{"compound": "Sc₂Ti₆N", "space_group": "No. 225", "system": "+3% uniaxial strain along [001]", "method": "CHGNet 0.3.0 (machine-learned potential)", "energy relative to the unstrained cell [meV/atom]": 1.026, "uniaxial stress, positive in tension [GPa]": 0.700}
{"compound": "Ti₂Sn", "space_group": "No. 194", "method": "DFT (r2SCAN)", "volume [Å³ per atom]": 18, "expt.": "volume 17.81 Å³/atom (diffraction)"}
{"compound": "PdS₂F₆", "space_group": "No. 2", "method": "PET-MAD-S 1.6 (machine-learned potential)", "remark": "doubtful: it includes the strain energy of another functional's geometry", "formation energy [eV per atom]": -1.4}
{"compound": "BaSrCo₂O₆", "space_group": "No. 187", "method": "DFT (r2SCAN)", "magnetic moment [μB per atom]": 0.2}
{"compound": "C4H7I2NTe2", "space_group": "Cc", "system": "+3.6% uniaxial strain along [001]", "method": "SevenNet-l3i5 (machine-learned potential)", "volume [Å³ per atom]": 20}
{"compound": "GdVO₃", "space_group": "No. 221", "system": "on the lattice of PrVO3", "method": "DFT (r2SCAN)", "remark": "doubtful", "magnetic moment [μB per atom]": 1.8}
{"compound": "NiAuSn", "space_group": "No. 139", "method": "MACE-MPA-0 (machine-learned potential)", "volume [Å³ per atom]": 18}
{"compound": "AgGeSeF", "space_group": "No. 129", "method": "DFT (r2SCAN)", "volume [Å³ per atom]": 18}
{"compound": "CrIr₃Ru₂", "space_group": "No. 38", "system": "-1% uniaxial strain along [010]", "method": "vdW-DF-cx", "density of states within about 0.2 eV of the Fermi level [states/eV per atom]": 0.763}
{"compound": "Mo₄Fe", "space_group": "No. 87", "method": "BLYP", "density of states within about 0.2 eV of the Fermi level [states/eV per atom]": 0.812, "spin polarisation near the Fermi level [%]": 15.75, "largest spin moment on one atom [μB]": 2.225}
{"compound": "Ca₂YSe₃", "space_group": "No. 164", "method": "DFT (LDA)", "remark": "doubtful: it includes the strain energy of another functional's geometry", "formation energy [eV per atom]": -2.0}
{"compound": "BaAuO₂", "space_group": "No. 65", "method": "DFT-PBEsol", "calculated band gap [eV]": 0.0}
{"compound": "Mg₂Sn₂S₃Se", "space_group": "No. 166", "method": "PET-OMAD-S (machine-learned potential)", "bulk modulus [GPa]": 62}
{"compound": "Mn2Fe2Co3", "space_group": "R3m", "method": "DFT (r2SCAN)", "magnetic moment [μB per atom]": 2.7}
{"compound": "V₂PtAuNi₈", "space_group": "No. 115", "method": "MVS", "density of states within about 0.4 eV of the Fermi level [states/eV per atom]": 0.976}
{"compound": "Ga5PAs2Sb2", "space_group": "I-4m2", "method": "WC", "remark": "doubtful: it includes the strain energy of another functional's geometry", "formation energy [eV per atom]": -0.2}